Formula & Space group & System & Theory & Remark & Result & experimental value \\
\hline
tetragonal Co6SiSb & P4/mmm, No. 123 & -2.25% [001] uniaxial strain & MVS & - & magnetic moment per atom 0.97 Bohr magnetons per atom & - \\
monoclinic ZrO2 & P2_1/c, No. 14 & - & HSE & - & calculated minimum direct energy gap 5.343 eV & smallest direct gap 5.3 eV (monoclinic, electron energy loss spectroscopy) \\
tetragonal NbWGe & P4/nmm, No. 129 & - & PET-OMat-S (machine-learned potential) & - & V/N 16.8 A^3/atom & - \\
tetragonal Mn3Ir & I4/mmm, No. 139 & - & PET-OMat-S (machine-learned potential) & without LO-TO splitting & highest optical phonon frequency at Γ 236 1/cm & - \\